{"compound": "TiO2", "space_group": "P3_121, #152", "system": "+0.5% uniaxial strain along [0001]", "method": "WC", "remark": "doubtful: the cells may differ in a second way, such as a distortion that only some of them made, so their differences needn't come from the stated change", "electron effective mass [m_e]": 1.48, "expt.": "unstrained TiO2 (anatase, I41/amd): electron mass 1 m_e (single crystal)"}
{"compound": "CsCl-type TlBr", "space_group": "Pm-3m", "method": "DFT (LDA)", "volume [Å³/atom]": 28.2, "expt.": "volume 31.52 Å³/atom (diffraction)"}